- MgCdSe2 (I-42d): PET-OMAD-S (machine-learned potential) volume per atom 27 A^3/atom
- Li2GeSe3 (#44): r2SCAN meta-GGA volume per atom 24 A^3/atom
- stannite-type CCdTS: PET-OMAD-S (machine-learned potential) volume per atom 21 A^3/atom
- MgHgSe2 (#122): rev-vdW-DF2 volume per atom 28 A^3/atom
- PtB (I4/mmm): SevenNet-l3i5 (machine-learned potential) volume per atom 14 A^3/atom; vs measured: PtB (P63/mmc): volume = 9.91 Å³/atom (diffraction)
- InAuNiSn (#156), +1.5% biaxial strain in the (11-20) plane: r2SCAN meta-GGA volume per atom 20 A^3/atom
- In3NbTe2 (I4/mmm): MACE-MPA-0 (machine-learned potential) (remark: doubtful: it relaxed to a cell whose proportions differ from the given one's by over 8%) volume per atom 30 A^3/atom
- Cd3ZnS4 (P-43m), at 1.5 GPa: AM05 volume per atom 23 A^3/atom